* Al5AsSb4 (R3m): TASK theoretical minimum vertical band gap 1.630 eV
* orthorhombic NbInO4 (Cmmm): r2SCAN0 theoretical minimum vertical band gap 4.764 eV
* hexagonal SrTe (P6_3/mmc), -1.2% strain applied along the [11-20] axis: evGW0@r2SCAN theoretical minimum vertical band gap 3.518 eV; vs measured: unstrained SrTe (Fm-3m): smallest direct gap 3.6 eV (optical spectroscopy)
* trigonal SnSe (P3m1), -1.2% equibiaxial strain in (0001): hybrid DFT (HSE06) (remark: doubtful) theoretical minimum vertical band gap 1.757 eV; vs measured: unstrained SnSe (orthorhombic (GeS-type, Pnma)): smallest direct gap 1.07 eV (single crystal, 20 K, photoreflectance)
* monoclinic Sc2GeTe4 (C2/m): DFT (LDA) theoretical minimum vertical band gap 0.559 eV
* LuScCS (R3m): hybrid DFT (HSE06) (remark: doubtful) theoretical minimum vertical band gap 0.999 eV
* orthorhombic Zn3CaMgO5 (Imm2): SOGGA theoretical minimum vertical band gap 1.369 eV
* tetragonal AlGa3P4 (P-4m2), -1.5% equibiaxial strain in (001): hybrid DFT (HSE06) theoretical minimum vertical band gap 2.357 eV
* rock-salt MgSe (Fm-3m), ε_biax = -3% in the (001) plane, all other strains zero: DFT (r2SCAN) theoretical minimum vertical band gap 3.809 eV; vs measured: unstrained MgSe (zinc blende, F-43m): band gap 4.05 eV (300 K)
* tetragonal NbLa2AsO8 (I-4m2), -1% equibiaxial strain in (100): revM11 theoretical minimum vertical band gap 11.84 eV
* orthorhombic Zn3HgSeTe3 (Pmm2), +1.12% [100]/[010] shear strain: DFT (LDA) theoretical minimum vertical band gap 0.412 eV
* monoclinic GaAuMgSe3 (Cm): hybrid DFT (HSE06) theoretical minimum vertical band gap 0.763 eV